| Crystal | Symmetry | Case | Theory | Calculated band gap [eV] | observed |
|---|---|---|---|---|---|
| V4Ni3 | P6/mmm | - | r2SCAN | 0.00 | - |
| TaPtSi | Pnma, orthorhombic | biaxial ε∥ = +1.5%, (001) plane | r2SCAN | 0.00 | - |
| NbSCl2 | C2 | - | PBE0 | 2.51 | - |
| ordered ZrSe0.75S0.25 | C2, monoclinic | - | r2SCAN | 0.00 | - |
| TiRhCu2 | I4/mmm, tetragonal | - | r2SCAN-L | 0.00 | - |
| HfSn2Se6 | R-3, rhombohedral | biaxial ε∥ = +1%, (0001) plane | mBEEF | 0.58 | - |
| Ni9ZnBi2 | P4/mmm, tetragonal | same cell size and shape as Ni9ZnSb2 | HSE06 | 0.00 | - |
| Ag2UF8 | I4/mmm, tetragonal | - | HSE06 | 2.93 | - |
| Ne | Im-3m | +3% biaxial strain in the (001) plane | rVV10 | 11.72 | unstrained Ne (Fm-3m): band gap = 21.48 eV |
| ZrNb3O6 | R-3, rhombohedral | - | PBEsol+DMFT | 0.78 | - |
| Na3In3Ga2N6 | P-6, hexagonal | - | HSE06 | 0.00 | - |
| Au3PSe4 | Pmn2_1, orthorhombic | - | r2SCAN | 0.51 | - |